Computed values

- Mg<sub>6</sub>Ir<sub>2</sub>Ag (P-3m1): SCAN+rVV10 density of states within about 0.2 eV of the Fermi energy 0.398 states/eV per atom
- CrPt3S8 (C2/m): r2SCAN+rVV10 (remark: doubtful: it includes the strain energy of another functional's geometry) formation enthalpy -0.57 eV atom⁻¹
- Fe2MnPdNi4 (P4/mmm): LDA volume per atom 10.8 Å³/atom
- Sc<sub>2</sub>ZrPd (P4/mmm), under biaxial strain of +1% in the (001) plane, other dimensions fixed: TASK density of states within about 0.2 eV of the Fermi energy 1.005 states/eV per atom, mean magnitude of the group velocity on the Fermi surface 3.271 10⁵ m/s
- chalcopyrite LiGaTe2 (I-42d): GW (G₀W₀@PBE) calculated bandgap 2.60 eV [experimental value: band gap 2.41 eV]
- Ga<sub>2</sub>B<sub>4</sub>N<sub>5</sub>P (P3m1): rVV10 volume per atom 11.7 Å³/atom
- CrAl (Fd-3m): WC calculated bandgap 0.54 eV
- ordered Cu<sub>2</sub>Cd<sub>0.5</sub>Hg<sub>0.5</sub>SnTe<sub>4</sub> (Amm2), at a pressure of 8 GPa: SCAN0 calculated bandgap 1.29 eV
- ordered Cd<sub>2</sub>SnS<sub>1.5</sub>Se<sub>1.5</sub> (Cm): PBEsol min. optical phonon freq. at Γ (imag. as negative) 43.91 1/cm
- Ti4N5 (C2/m): PBEsol density of states within about 0.2 eV of the Fermi energy 0.215 states/eV per atom
- ordered LiCd<sub>0.5</sub>Mg<sub>0.5</sub> (F-43m): PBEsol bulk modulus 32 GPa
- TaMnNi<sub>5</sub>Rh (Pmmm): MS1 volume per atom 12.0 Å³/atom
- α-mercurous molybdate: HSE06 calculated smallest direct gap 2.722 eV
- ZnTe (zinc telluride) (Pnma), at a pressure of 0.5 GPa: HSE06 calculated bandgap 2.03 eV [experimental value: ZnTe (F-43m) at ambient pressure: band gap 2.39 eV (2 K)]
- AgZnInTe3 (Cm): MACE-MPA-0 (machine-learned potential) min. optical phonon freq. at Γ (imag. as negative) 33.07 1/cm
- VRuCu<sub>2</sub> (P4/mmm): PBEsol density of states within about 0.2 eV of the Fermi energy 0.767 states/eV per atom, mean magnitude of the group velocity on the Fermi surface 2.944 10⁵ m/s, VRH shear modulus G 75.72 GPa, Hill Young's modulus E<sub>H</sub> 203.8 GPa, elastic tensor component C<sub>11</sub> 286.1 GPa, elastic tensor component C<sub>12</sub> 237.5 GPa
- tetragonal calcium titanium oxide perovskite, [100], [001] shear strain component = +0.75%: r2SCAN E<sub>strain</sub> 0.221 meV atom⁻¹, shear stress τ 0.874 GPa
- AlNb<sub>2</sub>Mo (Fm-3m): PBEsol (remark: without LO-TO splitting) ω<sub>max</sub>(Γ) 322 1/cm
- V<sub>2</sub>CoSn (Immm): PBEsol formation enthalpy -0.11 eV atom⁻¹
- MgPb<sub>3</sub>TeS<sub>2</sub>Se (P1), at a pressure of 1 GPa: r2SCAN m<sub>h</sub>* (harmonic average over directions) 0.273 m₀
- C12H12S4 (P21/c): r2SCAN+D3(BJ) (remark: without LO-TO splitting) ω<sub>max</sub>(Γ) 3116 1/cm
- SrPdFeP<sub>2</sub> (F222), fixed SrPdFeAs<sub>2</sub> cell: PBEsol magnetic moment per atom 0.00 μ_B/atom
- Al<sub>2</sub>In<sub>2</sub>NPAs<sub>2</sub> (Amm2): r2SCAN volume per atom 21.3 Å³/atom
- C<sub>52</sub>H<sub>32</sub>N<sub>6</sub> (P-1), at a pressure of 1 GPa: rVV10 calculated bandgap 1.30 eV